First-principles data

At the revPBE+D3(BJ) level, pyrite-type ZnSe2 (space group Pa-3) shows an average volume per atom of 20.0 A^3/atom. According to MACE-MPA-0 (machine-learned potential), Co5Ge2Si3 (space group C2/m, #12) has an E_f of -0.27 eV atom⁻¹. According to DFT (PBE), HfNbCN (space group P4/mmm, #123) has an average volume per atom of 11.6 A^3/atom. At the DFT (PBEsol) level, cubic barium titanate (space group Pm-3m, #221) (at 4 GPa) (remark: without LO-TO splitting) shows a highest-frequency Γ mode without LO–TO splitting of 482 1/cm. Experimentally, BaTiO3 (P4mm) at ambient pressure has a highest zone-centre phonon of 519 cm⁻¹ (polycrystal, Raman). At the DFT (PBEsol) level, AgNiAsCl (space group R3m, #160) (at 5 GPa) shows a theoretical band-gap energy of 0.00 eV. At the r2SCAN+rVV10 level, TaNb2P3 (space group C2, #5) (remark: doubtful: it includes the strain energy of another functional's geometry) shows an energy per atom referenced to the Cc atomic arrangement of -0.199 meV atom⁻¹. At the r2SCAN+rVV10 level, Re2Se3Te (space group P3m1, #156) (remark: doubtful: it includes the strain energy of another functional's geometry) shows an E_f of -0.03 eV atom⁻¹. According to DFT (PBEsol), AgCrZrS4 (space group P2/m) (on the lattice of AgCrZrSe4) has a net magnetization of 0.43 Bohr magnetons per atom. According to DFT (PBE), In2PSb (space group R3m) (-1.2% uniaxial strain along [1-100]) has a mean density of states in a window of roughly ±0.2 eV centred on EF of 0.058 states/eV per atom, an energy relative to the unstrained structure of 0.822 meV atom⁻¹ and a uniaxial stress σ (positive in tension) of -0.709 GPa. According to DFT-LDA, an atomically thin sheet of molybdenum ditelluride (MoTe2) (+6% uniaxial strain along a shortest lattice vector, other dimensions held) has a work function of 5.01 eV. At the DFT (PBEsol) level, SnGe2SiO8 (space group C2) shows an average volume per atom of 15.3 A^3/atom. At the DFT (PBE) level, RuCoNiSi6 (space group P3m1, #156) shows an E_f of -0.38 eV atom⁻¹. At the LAK level, manganese selenide (MnSe) (space group R-3m, #166) shows an average volume per atom of 20.9 A^3/atom. Experimentally, MnSe (P63mc) has a volume of 24.70 Å³/atom (diffraction). At the PET-OMat-S (machine-learned potential) level, AgCrS2 (space group R-3m) shows an average volume per atom of 19.8 A^3/atom. In experiments on AgCrS2 (R3m), the volume is 18.11 Å³/atom (diffraction). At the DFT (PBEsol) level, CoPb3S4 (space group Cmmm) (remark: not the ground state) shows a mean density of states in a window of roughly ±0.2 eV centred on EF of 0.544 states/eV per atom, a spin polarization near the Fermi level of -58.68 % and a largest atomic spin magnetic moment of 2.052 μB. According to DFT (PBEsol), Ba2ZrHfO6 (space group Fm-3m) has a density of 7.337 g/cm³, a nearest-neighbor distance averaged over all atoms of 2.253 Å, an a-axis length of 8.338 Å and a mean distance d_avg of the 6 nearest atoms from the Hf site of 2.078 Å.